How well do first-principles methods describe Heusler TiCu2In (Fm-3m)?

Lattice constant a
- calculated, GGA-PBEsol: 6.165 Å
- calculated, r2SCAN meta-GGA: 6.198 Å
- lab: 6.228 Å (X-ray diffraction)
- lab: 6.222 Å (Cu2MnAl type)

Volume
- calculated, r²SCAN-L: 15.15 Å³/atom
- calculated, HSE06 hybrid DFT: 15.06 Å³/atom
- calculated, PBEsol+SOC: 14.65 Å³/atom
- calculated, DFT-LDA: 14.12 Å³/atom
- calculated, PET-OMat-S (machine-learned potential): 15.24 Å³/atom
- calculated, SCAN: 14.68 Å³/atom
- calculated, r²SCAN+rVV10: 14.71 Å³/atom
- calculated, r2SCAN meta-GGA: 14.88 Å³/atom
- calculated, GGA-PBEsol: 14.65 Å³/atom
- calculated, GGA-PBE: 15.35 Å³/atom
- calculated, PET-OMAD-S (machine-learned potential): 14.63 Å³/atom
- lab: 15.05 Å³/atom (diffraction)